1. rhombohedral NbLiS$_{3}$ (space group R3c): DFT-PBEsol theoretical band gap 0.80 eV
2. rock-salt barium sulfide (space group Fm-3m), under uniaxial strain of +1% in the [001] direction: DFT-PBE E(ε) − E(0) 0.835 meV atom⁻¹, uniaxial tensile stress (negative in compression) 0.808 GPa
3. Ge3Sn3N8 (space group R-3m), +1% biaxial strain in the (11-20) plane: HSE06@PBE theoretical band gap 1.50 eV
4. In2AlGaO6 (space group Imm2): MACE-MPA-0 (machine-learned potential) bulk modulus K 96 GPa
5. LiNi (space group Pm-3m): DFT-PBEsol (remark: doubtful) cell volume per atom 10.9 Å³ per atom
6. cubic Zn$_{3}$Mn (space group Pm-3m): LAK (remark: not the ground state; doubtful) cell volume per atom 14.7 Å³ per atom; vs observed: volume = 14.38 Å³/atom (diffraction)
7. atokite (Pd$_{3}$Sn): BLYP cell volume per atom 17.8 Å³ per atom; vs observed: volume = 15.61 Å³/atom (diffraction)
8. orthorhombic AlInCdO$_{4}$ (space group Imma), +2.4% (001) biaxial strain: DFT-PBE maximum first-shell bond length around oxygen 2.252 angstrom, out-of-plane strain normal to (001) -2.827 %
9. cubic Ni$_{2}$Fe (space group Fd-3m): DFT (LDA) E$_{f}$ 0.17 eV atom⁻¹
10. trigonal Al$_{4}$Ga$_{2}$AsPSb$_{4}$ (space group P3m1), -0.8% (0001) biaxial strain: PBEsol+D3(BJ) (remark: doubtful: it includes the strain energy of another functional's geometry) E(ε) − E(0) 0.456 meV atom⁻¹
11. hexagonal InCsO$_{2}$ (space group P6$_{3}$/mmc): DFT-PBEsol E$_{f}$ -1.53 eV atom⁻¹
12. trigonal CuScS$_{2}$ (space group P3m1): DFT-r2SCAN theoretical band gap 1.20 eV; vs observed: band gap = 2.05 eV (powder, diffuse reflection spectroscopy)
13. orthorhombic ReMo$_{2}$TaS$_{8}$ (space group Pmm2), -1.5% (010) biaxial strain: rev-vdW-DF2 cell volume per atom 17.4 Å³ per atom
14. monoclinic HfGeSi$_{2}$O$_{8}$ (space group C2/m): SevenNet-0 (machine-learned potential) shear modulus (VRH average) 132.5 GPa, Young's modulus (Voigt–Reuss–Hill average) 336.8 GPa, Poisson's ratio (Voigt–Reuss–Hill average) 0.271, aggregate compressional wave velocity V$_{P}$ 8.175 km s⁻¹, polycrystalline transverse sound velocity 4.582 km s⁻¹, Θ$_{D}$ (elastic) 715.8 K
15. hexagonal samarium (space group P6$_{3}$/mmc): DFT-PBEsol net magnetization 6.67 Bohr magnetons per atom
16. GaAl2N3 (space group P3m1), +3% uniaxial strain along [0001]: r²SCAN+D3(BJ) (remark: doubtful) m$_{h}$* (harmonic average over directions) 0.573 m_e
17. rock-salt zinc oxide (space group Fm-3m): rigid-ion Morse (force field) cell volume per atom 9.1 Å³ per atom; vs observed: ZnO (P63mc): volume = 11.90 Å³/atom (298 K, diffraction)
18. beta-Si3N4 (space group P63/m): DFT-PBE conduction-band effective mass 0.50 m_e; vs observed: Si3N4 (amorphous): electron mass = 0.5 m_e (film, approximate value)
19. orthorhombic TiHfSi$_{2}$ (space group Pmmm): DFT-PBEsol electronic DOS in a window of about ±0.2 eV centered on the Fermi energy 0.490 states/eV per atom, average Fermi velocity 4.614 10⁵ m/s
20. monoclinic GeSiO$_{4}$ (space group C2), -3.6% (001) biaxial strain: DFT-PBE cell volume per atom 15.1 Å³ per atom
21. γ-copper(I) bromide, under uniaxial strain of +0.8% in the [110] direction: GFN1-xTB (tight binding) (remark: without LO-TO splitting) highest optical phonon frequency at Γ 169 1/cm; vs observed: unstrained CuBr (F-43m): highest zone-centre phonon = 138 cm⁻¹ (single crystal, 80 K, Raman)
22. Zr2V3Au3 (space group P63/mcm): DFT-PBE cell volume per atom 18.5 Å³ per atom
23. tetragonal AlLi$_{5}$N$_{2}$Te (space group P4/mmm): PET-OMat-S (machine-learned potential) elastic stiffness c44 16.21 GPa
24. tetragonal Ti$_{2}$BaKO$_{6}$ (space group P4/mmm), (001) plane strained biaxially by +2.4%, remaining dimensions unchanged: SevenNet-0 (machine-learned potential) E(ε) − E(0) 16.23 meV atom⁻¹, mean in-plane normal stress in the tension-positive convention 8.180 GPa
25. MnCoN (space group Pnma): DFT-PBEsol calculated density 8.097 g/cm^3, average nearest-neighbor distance ⟨d$_{NN}$⟩ 1.971 angstrom, cell length a 5.864 angstrom, unit-cell edge length b 2.615 angstrom, c lattice constant 6.840 angstrom, average nearest-neighbor distance at the 9-coordinate N site 2.143 angstrom
26. orthorhombic NiPdSi$_{2}$ (space group Pmn2$_{1}$), -1.2% (010) biaxial strain: PET-OMAD-S (machine-learned potential) E(ε) − E(0) 2.437 meV atom⁻¹, mean in-plane normal stress in the tension-positive convention -2.501 GPa
27. hexagonal Co$_{6}$MoW (space group P-6m2), P = 10 GPa: DFT-PBE electronic DOS in a window of about ±0.2 eV centered on the Fermi energy 0.708 states/eV per atom, near-E$_{F}$ spin polarization -11.21 %, largest atomic spin magnetic moment 0.356 μB
28. trigonal AlInCu$_{2}$S$_{4}$ (space group P-3m1): SevenNet-l3i5 (machine-learned potential) bulk modulus K 66 GPa
29. BaTiO2S (space group Pm): DFT (LDA) bulk modulus K 72 GPa
30. monoclinic BiCuCl$_{4}$ (space group C2/m): DFT (LDA) (remark: doubtful) m$_{h}$* (harmonic average over directions) 1.498 m_e
31. In3AlP4 (space group P3m1): DFT-HSE06 theoretical band gap 1.83 eV; vs observed: In3AlP4 (alloy, P63mc): band gap = 2.05 eV (nanostructure, 300 K, cathodoluminescence)
32. δ-niobium nitride, at the lattice parameters of HfN: PET-OMAD-S (machine-learned potential) shear modulus (VRH average) 109.3 GPa, Young's modulus (Voigt–Reuss–Hill average) 281.8 GPa, elastic stiffness c11 415.1 GPa, elastic stiffness c12 126.3 GPa, elastic stiffness c44 90.64 GPa, Poisson's ratio (Voigt–Reuss–Hill average) 0.289; vs observed: unstrained NbN (Fm-3m): shear modulus = 165 GPa (Voigt average of elastic constants measured by neutron scattering), Young's modulus = 400 GPa (sound velocity), C11 = 608 GPa (295 K, neutron scattering), C12 = 134 GPa (295 K, neutron scattering), C44 = 117 GPa (295 K, neutron scattering), Poisson's ratio = 0.26 (sound velocity)